crystal & symmetry & method & equilibrium volume V$_0$ from ML force field relaxation only (no DFT relaxation) [Å³/atom] & MLIP formation energy (MLIP-relaxed structure, no DFT relaxation) [eV per atom] & MLIP energy above competing phases (MLIP-relaxed structure, no DFT relaxation) [meV/atom] & measured \\
\hline
tetragonal Nb$_4$PbPd & P4/nmm & a learned potential, on a structure that the potential relaxed and DFT didn't & 19.10 & -0.045 & 88 & - \\
monoclinic ClO$_4$Rb & P2$_1$/m & a learned potential, on a structure that the potential relaxed and DFT didn't & 16.05 & -0.777 & 13 & ClO4Rb (Pnma): volume = 16.82 Å³/atom (diffraction), formation enthalpy = -103.87 kcal/mol (298 K) \\
cubic O$_3$RbTc & Pm$\bar{3}$m & a learned potential, on a structure that the potential relaxed and DFT didn't & 11.96 & -1.610 & 79 & - \\
rhombohedral AsCo$_3$Fe$_3$ & R3m & a learned potential, on a structure that the potential relaxed and DFT didn't & 12.54 & -0.045 & 118 & - \\
tetragonal BiRu$_3$YZr$_4$ & P4/nmm & a learned potential, on a structure that the potential relaxed and DFT didn't & 20.45 & -0.657 & 53 & - \\
orthorhombic B$_2$C$_3$Ti$_5$ & Cmmm & a learned potential, on a structure that the potential relaxed and DFT didn't & 10.36 & -0.883 & 37 & - \\
tetragonal BaLaLiRuSi & P4/nmm & a learned potential, on a structure that the potential relaxed and DFT didn't & 29.64 & -0.400 & 73 & - \\
SrZn2BeO4 & P3121 & a learned potential, on a structure that the potential relaxed and DFT didn't & 11.39 & -2.387 & 71 & - \\
rhombohedral AsFe$_3$O$_6$ & R$\bar{3}$ & a learned potential, on a structure that the potential relaxed and DFT didn't & 11.63 & -1.637 & 24 & - \\
orthorhombic F$_3$O$_6$SbTa$_2$ & I222 & a learned potential, on a structure that the potential relaxed and DFT didn't & 14.72 & -2.707 & 38 & - \\
Bi4Sn4AlHf15Cs & No. 187 & a learned potential, on a structure that the potential relaxed and DFT didn't & 25.13 & -0.274 & 133 & - \\
Y5Si4 & P6/mmm & a learned potential, on a structure that the potential relaxed and DFT didn't & 22.54 & -0.770 & 78 & - \\